## Li2Ag4P6O18·2H2O in No. 2
r2SCAN results
electron effective mass mn* (density of states): 0.59 m_e
conduction-band effective DOS at 300 K: 1.1e+19 per cm³
energy separation between the two lowest conduction bands: 1.78 eV
hole effective mass: 14 m_e
density of states effective mass of holes: 11 m_e
Nv at 300 K: 9.2e+20 per cm³

## Ca3P6Sc2U in No. 12
r2SCAN results
electron effective mass: 6.10 m_e

## Ge2LaLiPd in No. 119
r2SCAN results
unscreened Drude plasma frequency ħω_p: 4.69 eV
minimum unscreened plasma energy over polarizations: 4.27 eV
lowest plasmon frequency: 13.99 eV
solar-weighted absorptance of an optically thick sample: 48 %
T_lum (film thickness 10 nm): 35 %
hyperbolic window width: 0.00 eV

## CuSe (copper(II) selenide) in No. 186
r2SCAN results
imaginary part of the interband dielectric function at 3 eV: 1.5
imaginary part of the interband dielectric function at 5 eV: 5.0

## C3H5F5N2O2V2 in No. 4
r2SCAN+rVV10 results
electron effective mass: 12.00 m_e

## CoFeRh2 in No. 119
r2SCAN results
unscreened Drude plasma frequency ħω_p: 4.63 eV
minimum unscreened plasma energy over polarizations: 4.31 eV
lowest plasmon frequency: 23.78 eV
localized surface plasmon resonance quality factor −ε1/ε2 at 633 nm: 0.10
solar-weighted absorptance of an optically thick sample: 33 %
T_lum (film thickness 10 nm): 12 %

## (C4H10O2N)Cl·H2O in No. 1
r2SCAN+rVV10 results
Cl quadrupolar coupling constant CQ (absolute value): 5.47 MHz
max. NQR freq. (Cl): 2.90 MHz

## BaPPt in No. 187
r2SCAN results
volume-normalised absorption cross-section of a small spherical particle in water over 400–700 nm: 32 μm²/μm³
volume-normalised absorption cross-section of a small spherical particle in water over 700–1350 nm: 5.4 μm²/μm³

## Ca2OP2Ra2 in No. 139
r2SCAN+rVV10 results
nearest-neighbour bond length d(Ca–O): 2.34 Å
nearest-neighbour bond length d(Ra–O): 2.91 Å
nearest-neighbour bond length d(Ca–P): 3.11 Å

## CoFeO6Sr2 in No. 65
r2SCAN+U results
nearest-neighbour bond length d(Co–O): 1.82 Å
nearest-neighbour bond length d(Fe–O): 1.85 Å
nearest-neighbour bond length d(Sr–O): 2.71 Å

## Al4GeO8 in No. 12
r2SCAN shifted to the HSE06 gap results
index of refraction at 589 nm approximately perpendicular to the bc-plane: 1.70
principal refractive index at 589 nm (axis inclined 7° to c): 1.71
refractive index along the b axis at 589 nm: 1.73

## MgNiSn in Pnma
r2SCAN results
theoretical Eg: 0.00 eV

## Na2(H2SeO3)(SeO4)·H2O in No. 36
r2SCAN results
mean atoms-in-molecules (AIM) basin volume for Na: 8.4 Å3
mean atoms-in-molecules (AIM) basin volume for H: 1.9 Å3
mean atoms-in-molecules (AIM) basin volume for Se: 11.4 Å3
mean atoms-in-molecules (AIM) basin volume for O: 16.9 Å3

## CrFeV2 in No. 225
r2SCAN results
lightness (L*): 79
CIE a*: -1
colour coordinate b*: 1
C* value in CIELAB color space: 2

## Ca3Cl8Ni in No. 166
r2SCAN+U+rVV10 results
net magnetic moment μ: 0.00 μ_B/atom

## Ac3CoO6 in No. 36
r2SCAN+U results
E_VBM − E_VBM(opposite spin): 0.31 eV
fully spin-polarised energy range at the bottom of the conduction band: 1.65 eV

## (C3H5ON2)(NO3) in No. 9
r2SCAN+rVV10 results
cell volume per atom: 8.9 Å³ per atom
expt.: volume 9.47 Å³/atom (173 K, diffraction)

## Ti2Ni2Al in P42/mnm
r2SCAN results
Al quadrupolar coupling constant CQ (absolute value): 7.31 MHz
max. NQR freq. (Al): 2.19 MHz

## Li7CoN4 in P42/nmc
r2SCAN results
electron effective mass: 1.80 m_e

## C16H16N2O2S in No. 2
r2SCAN+rVV10 results
energy above the convex hull: 184 meV/atom
E_coh per atom: 4.98 eV atom⁻¹
calculated density: 1.43 g cm⁻³

## ScHf2Zr7 in Immm
r2SCAN results
volume-normalised absorption cross-section of a small spherical particle in water over 400–700 nm: 14 μm²/μm³
volume-normalised absorption cross-section of a small spherical particle in water over 700–1350 nm: 4.9 μm²/μm³

## GaPd4Sc3 in No. 123
r2SCAN results
ε′(633 nm): -4.3
imaginary part of the dielectric function at 633 nm: 5.5

## Ag3Bi2K3 in No. 166
r2SCAN+rVV10 results
electron effective mass mn* (density of states): 0.49 m_e
conduction-band effective DOS at 300 K: 8.5e+18 per cm³
energy separation between the two lowest conduction bands: 0.20 eV
hole effective mass: 0.82 m_e
density of states effective mass of holes: 4.4 m_e
Nv at 300 K: 2.3e+20 per cm³

## BiBr6In2Rb in No. 146
HSE06 results
theoretical smallest direct band-gap energy Eg,dir: 3.14 eV
theoretical band-gap energy (incl. SOC): 2.37 eV
theoretical smallest same-k valence-to-conduction gap with SOC: 2.44 eV

## C14 Laves phase Li2Ca in P63/mmc
r2SCAN results
reflectance at 450 nm: 85 %
reflectance at 550 nm: 90 %
reflectance at 633 nm: 91 %
reflectance at 650 nm: 91 %

## GaI4Ti in No. 12
r2SCAN+U+rVV10 results
electron effective mass: 4.10 m_e

## Y2Bi4S9 in P-3c1
r2SCAN+rVV10 results
elastic constant C11: 98.5 GPa
elastic constant C12: 61.0 GPa
elastic constant C13: 56.2 GPa
elastic constant C33: 82.9 GPa
elastic constant C44: 26.3 GPa
elastic constant C14: -3.7 GPa

## BaCd in Pm-3m
r2SCAN results
volume-normalised absorption cross-section of a small spherical particle in water over 400–700 nm: 40 μm²/μm³
volume-normalised absorption cross-section of a small spherical particle in water over 700–1350 nm: 9.8 μm²/μm³

## NTi3Zr in No. 221
r2SCAN results
number of electrons in occupied 4d states per Zr atom: 3.3
mean energy of the filled zirconium 4d states measured from the Fermi level: -1.11 eV
number of electrons in occupied 3d states per Ti atom: 2.8
mean energy of the filled titanium 3d states measured from the Fermi level: -1.41 eV
number of electrons in occupied 2p states per N atom: 4.2
mean energy of the filled nitrogen 2p states measured from the Fermi level: -4.79 eV

## SrAuZn2Al in Imm2
r2SCAN results
average net Bader charge per Sr atom: 1.40 e
average net Bader charge per Au atom: -1.75 e
average net Bader charge per Zn atom: -0.35 e
average net Bader charge per Al atom: 1.05 e

## Au4CaSn3Sr2 in No. 115
r2SCAN results
mean atoms-in-molecules (AIM) basin volume for Sr: 21.0 Å3
mean atoms-in-molecules (AIM) basin volume for Ca: 14.3 Å3
mean atoms-in-molecules (AIM) basin volume for Au: 30.9 Å3
mean atoms-in-molecules (AIM) basin volume for Sn: 26.7 Å3

## InSc2Se in No. 194
r2SCAN results
elastic constant C11: 114 GPa
elastic constant C12: 40.5 GPa
elastic constant C13: 60.1 GPa
elastic constant C33: 125 GPa
elastic constant C44: 61.7 GPa